Calculated properties

Compound, Space group, Case, experimental value, Method, Remark, Result
LaPtGeSi, P21/m, "Al_Ge, 1 in every 8 substituted", -, PBEsol, -, D(E) averaged from about 0.4 eV below to about 0.4 eV above EF 0.378 states/eV per atom
ordered Ge1.5Si1.5C2, Imm2, "Ga_Ge (site 1 of 3), 1 in every 15 substituted", -, r²SCAN, -, D(E) averaged from about 0.4 eV below to about 0.4 eV above EF 0.109 states/eV per atom
ordered Mg0.5Zn0.5La, P4/mmm, "Hf_La, 1 in every 16 substituted", -, PBEsol, -, D(E) averaged from about 0.4 eV below to about 0.4 eV above EF 0.927 states/eV per atom
Ba2Au3Si, Pmm2, "Ag_Au (next to 2 Si), 1 in every 12 substituted", -, r²SCAN, -, D(E) averaged from about 0.4 eV below to about 0.4 eV above EF 0.527 states/eV per atom
YPd4Zn8, C2/m, "neutral Zn_Pd, 26-atom supercell", -, PBEsol, -, D(E) averaged from about 0.4 eV below to about 0.4 eV above EF 0.434 states/eV per atom
Fe4Pd3Ni, I4/mmm, -, -, r²SCAN, -, D(E) averaged from about 0.4 eV below to about 0.4 eV above EF 0.622 states/eV per atom; spin polarization near the Fermi level -59.18 %; highest spin magnetic moment among all atomic sites 3.186 μ_B
Hf3Ru4Al, R-3m, "Zr_Hf (14-fold site), 1 in every 12 substituted", -, HSE06, -, D(E) averaged from about 0.4 eV below to about 0.4 eV above EF 0.311 states/eV per atom
Sc2IrInO8, Cmmm, "neutral Va_Sc, 24-atom supercell", -, LDA, -, D(E) averaged from about 0.4 eV below to about 0.4 eV above EF 0.488 states/eV per atom
dizirconium silicide, I4/mcm, "Re_Si, dopant: Re, 25%", -, HSE06, -, D(E) averaged from about 0.4 eV below to about 0.4 eV above EF 0.605 states/eV per atom
UAsS, I4/mmm, "neutral Va_S, 30-atom supercell", -, r²SCAN, -, D(E) averaged from about 0.4 eV below to about 0.4 eV above EF 0.789 states/eV per atom; spin polarization near the Fermi level 77.10 %; highest spin magnetic moment among all atomic sites 2.466 μ_B
SRO, I4/mcm, -, "SrRuO3 (Pnma): ordered moment = 1.4 μB (for Ru, neutron powder diffraction)", PBEsol, -, D(E) averaged from about 0.4 eV below to about 0.4 eV above EF 0.581 states/eV per atom; spin polarization near the Fermi level -15.88 %; highest spin magnetic moment among all atomic sites 0.833 μ_B
Y8ZnAl2, C2/m, -, -, MS-PBEl, -, D(E) averaged from about 0.4 eV below to about 0.4 eV above EF 1.001 states/eV per atom
Ti2NbMn3, P4/mmm, "neutral Nb vacancy, 24-atom cell", -, r²SCAN, doubtful, D(E) averaged from about 0.4 eV below to about 0.4 eV above EF 0.884 states/eV per atom; spin polarization near the Fermi level -50.24 %; total magnetic moment per cell 14.03 μ_B; highest spin magnetic moment among all atomic sites 2.685 μ_B
Rh2PtSn, P4/mmm, "neutral Sn vacancy, 32-atom cell", -, rev-vdW-DF2, -, D(E) averaged from about 0.4 eV below to about 0.4 eV above EF 0.975 states/eV per atom
V6W5Mo, C2/m, "Ta_W (site 2 of 3), 1 in every 10 substituted", -, r²SCAN, -, D(E) averaged from about 0.4 eV below to about 0.4 eV above EF 0.933 states/eV per atom
Sc3Ni4Ge2Si2, Immm, "Cu substituting for Ni, 25% Cu", -, OFR2, -, D(E) averaged from about 0.4 eV below to about 0.4 eV above EF 0.481 states/eV per atom
ScNbGe, I4/mmm, -, -, r²SCAN, -, D(E) averaged from about 0.4 eV below to about 0.4 eV above EF 0.813 states/eV per atom
CaMg5Sc4, P4/mmm, "neutral Va_Mg (site 2 of 3), 40-atom supercell", -, r²SCAN, -, D(E) averaged from about 0.4 eV below to about 0.4 eV above EF 1.001 states/eV per atom
Y4SiPTe2, P2/m, "Sn_Si, 1 in every 4 substituted", -, PBEsol, -, D(E) averaged from about 0.4 eV below to about 0.4 eV above EF 0.289 states/eV per atom
Sc2RuNi, P4/mmm, -, -, r²SCAN, -, D(E) averaged from about 0.4 eV below to about 0.4 eV above EF 0.404 states/eV per atom
ScZrSnC, P-6m2, -, -, HSE06, -, D(E) averaged from about 0.4 eV below to about 0.4 eV above EF 0.295 states/eV per atom
Ti7Al6, R-3m, "neutral Va_Ti (14-fold site), 52-atom supercell", -, PBEsol, -, D(E) averaged from about 0.4 eV below to about 0.4 eV above EF 0.887 states/eV per atom
orthorhombic La2CoO4, -, "P_O (6-fold site), 1 in every 16 substituted", -, PBEsol, -, D(E) averaged from about 0.4 eV below to about 0.4 eV above EF 0.344 states/eV per atom; spin polarization near the Fermi level -45.83 %; highest spin magnetic moment among all atomic sites 1.554 μ_B
A15 V3Pd, -, -, -, r²SCAN-L, -, D(E) averaged from about 0.4 eV below to about 0.4 eV above EF 1.348 states/eV per atom